First-principles data

crystal & space group & system & method & remark & result & experiment \\
\hline
TaCoRh2 & P4/mmm & - & r2SCAN & without LO-TO splitting & ω$_{max}$(Γ) 244 cm⁻¹ & - \\
MgCu$_2$Ga & P4/mmm, #123 & strained +3.6% in shear between [100] and [001] & HISS & - & N(E) within ~0.2 eV of E$_F$ 0.220 states/eV per atom; average electron speed at the Fermi level 12.33 10⁵ m/s; ΔE vs. the undeformed cell 3.883 meV per atom; stress in shear 2.480 GPa & - \\
K$_2$NaAs & F$\bar{4}$3m, #216 & - & PBEsol & - & average volume per atom 28.3 Å3/atom & - \\
Y$_2$SiAlC & P4/mmm, #123 & - & PET-OMat-S (machine-learned potential) & without LO-TO splitting & ω$_{max}$(Γ) 787 cm⁻¹ & - \\
Ba$_2$HgO$_2$Cl$_2$ & C2/m, #12 & - & r2SCAN+D3(BJ)-ATM & - & lowest ω$_{opt}$(Γ) (< 0 if imaginary) 72.54 cm⁻¹; direction-averaged optical dielectric constant 3.402; static refractive index n(0) averaged over directions 1.844 & - \\
SrSb$_2$SnO$_6$ & R3, #146 & [0001] axis strained uniaxially by +1.5% & GW (G0W0 from r2SCAN) & - & calculated E$_g$^dir 4.752 eV & - \\
Cu$_2$P & Fm$\bar{3}$m, #225 & - & r2SCAN & - & lattice parameter a 5.446 Å; D$_{calc}$ 6.500 g/cc; average distance from each atom to its closest neighbor 2.358 Å & Cu2P (phase not stated): density = 6.4 g/cm³ \\
Sr$_2$As & I4/mmm, #139 & - & PBEsol & - & max. Γ phonon freq. (computed cell) 166.8 cm⁻¹ & - \\
YBO$_2$Se & Cmc2$_1$, #36 & - & HSE06 & - & calculated band gap E$_g$ 3.33 eV & band gap = 3.45 eV (optical) \\
alpha-ZnP$_2$ & - & biaxially strained by +1% in the (001) plane & PBEsol & - & ε(0) 11.1 & unstrained ZnP2 (P21/c): static permittivity = 9.3 (along c) \\
Ti$_3$TaO & Pm$\bar{3}$m, #221 & - & MS2 & doubtful: it includes the strain energy of another functional's geometry & formation enthalpy -1.09 eV atom⁻¹ & - \\
KLi$_2$Sb & Fm$\bar{3}$m, #225 & - & HSE06 & - & calculated band gap E$_g$ 2.05 eV & - \\